We ran GGA-PBEsol on 2H-ZnSe and found that its atomic volume is 22 Å³/atom. Measurements on ZnSe (P63mc) find a volume of 22.39 Å³/atom (diffraction).
We ran WC on tetragonal YTaO₄ in P-4m2, tetragonal and found that its calculated minimum direct band gap is 2.757 eV. When YTaO4 (C2/c) is measured, the band gap is 5.0 eV (transmittance).
We ran GGA-PBEsol on cubic Rb₂MoO₄ in Fd-3m, cubic and found that its calculated density is 4.065 g cm⁻³, its mean distance to the closest neighbouring atom is 2.083 Å, its lattice constant a is 10.26 Å and its average of the 6 shortest interatomic distances from the Rb site is 2.846 Å. In the lab, Rb2MoO4 (I, monoclinic, C2/m) shows a density of 3.877 g/cm³ (X-ray powder diffraction).
We ran GGA-PBEsol on TaWCo6 in P-6m2 (-1.2% uniaxial strain along [11-20]) and found that its atomic volume is 11 Å³/atom.